First-principles data

At the PET-OMAD-S (machine-learned potential) level, Ba2Sr2Ca4Si3Ge [I4mm] shows an average volume per atom of 31.5 Å³ per atom.

At the TPSS level, ordered Al₀.₅Ga₀.₅ [P6̄m2, #187] shows an average volume per atom of 17.0 Å³ per atom.

According to r2SCAN+D3(BJ), ZrTiSe6 [Pm] has an average volume per atom of 22.8 Å³ per atom.

At the optB86b-vdW level, V₅Ir [Cmmm, #65] shows an average volume per atom of 13.2 Å³ per atom.

At the r2SCAN meta-GGA level, Mg4SSe3 [Pm-3m] (at 12 GPa) shows an average volume per atom of 17.3 Å³ per atom.

At the r2SCAN meta-GGA level, GePbSi₂C₃Sn [Cm, #8] shows an average volume per atom of 15.9 Å³ per atom.

At the HISS level, Ag₂CuIn [Pmmm, #47] shows an average volume per atom of 17.2 Å³ per atom.

According to GAM, TiVRhPt [Pmmm, #47] has an average volume per atom of 14.7 Å³ per atom.

According to r2SCAN+rVV10, CdClI [P3m1, #156] has an average volume per atom of 30.2 Å³ per atom.

According to DFT-LDA, AlB₃Sb₄ [R3m, #160] has an average volume per atom of 20.0 Å³ per atom.

At the r2SCAN meta-GGA level, barium aluminate [Ama2, #40] shows an average volume per atom of 14.8 Å³ per atom. When BaAl2O4 (P6322) is measured, the volume is 14.82 Å³/atom (diffraction).

At the r2SCAN meta-GGA level, SrNi2P2 [I4/mmm] shows an average volume per atom of 16.8 Å³ per atom.

At the GGA-PBEsol level, Ag8SF6 [R-3] shows an average volume per atom of 15.5 Å³ per atom.

According to r2SCAN+D3(BJ), Cu [Fm-3m] (+1.5% biaxial strain in the (110) plane) has an average volume per atom of 11.4 Å³ per atom. Experimentally, unstrained Cu (Fm-3m) has a volume of 11.60 Å³/atom (diffraction).

At the GAM level, SrPb₄SeS₄ [Imm2, #44] shows an average volume per atom of 29.4 Å³ per atom.

According to r2SCAN meta-GGA, LaPd₂Sb [R3̄m, #166] has an average volume per atom of 22.4 Å³ per atom.

At the MACE-MPA-0 (machine-learned potential) level, Ca₂NiPtIn₄ [Amm2, #38] shows an average volume per atom of 22.6 Å³ per atom.

At the GGA-PBEsol level, LaFeSi₃ [Fmm2, #42] shows an average volume per atom of 16.6 Å³ per atom.

According to GGA-PBEsol, cubic perovskite MgTlF₃ (at p = 8 GPa) has an average volume per atom of 12.4 Å³ per atom.

At the HSE06 hybrid DFT level, Cd4AsPAt2 [I-4] shows an average volume per atom of 34.6 Å³ per atom.

At the vdW-DF-cx level, SrZn2F6 [C2/m] (-1.2% biaxial strain in the (001) plane) shows an average volume per atom of 14.5 Å³ per atom.

At the MS2 level, TiRu₂Ge [P4/mmm, #123] shows an average volume per atom of 13.7 Å³ per atom.

According to MACE-MPA-0 (machine-learned potential), B19′ TiPd (remark: doubtful) has an average volume per atom of 15.6 Å³ per atom. In experiments on TiPd (Pm-3m), the volume is 16.08 Å³/atom (diffraction).

At the GGA-PBEsol level, vanadium tetraphosphide [C2/c, #15] (under biaxial strain of -0.8% in the (100) plane) shows an average volume per atom of 15.1 Å³ per atom.

According to r2SCAN+rVV10, Y2LuCrO [P4/mmm] (at 15 GPa) has an average volume per atom of 18.2 Å³ per atom.

At the r2SCAN meta-GGA level, Ba₆S₅ [C2/m, #12] shows an average volume per atom of 36.3 Å³ per atom.

According to SevenNet-0 (machine-learned potential), In₃NPAs [P3m1, #156] (at p = 1 GPa) has an average volume per atom of 23.3 Å³ per atom.

According to WC, Ag2Ga2STe3 [C2] (at 4.5 GPa) has an average volume per atom of 25.4 Å³ per atom.

According to HSE06+D3(BJ), NbSn3Se8 [P2/m] has an average volume per atom of 23.8 Å³ per atom.

At the DFT-LDA level, SrMgTe₂ [R3̄m, #166] shows an average volume per atom of 30.1 Å³ per atom.

According to r2SCAN meta-GGA, Pd₂Cl₅F₃ [Cm, #8] has an average volume per atom of 19.3 Å³ per atom.

According to r2SCAN+D4, Cs₂Li₄AsSb [Pmm2, #25] has an average volume per atom of 29.2 Å³ per atom.